Simulation summary

Compound	Space group	measured	Theory	Atomic volume [Å³ per atom]
GaAgTe$_{2}$	I$\bar{4}$2d, No. 122	volume 29.51 Å³/atom (diffraction)	r²SCANh	31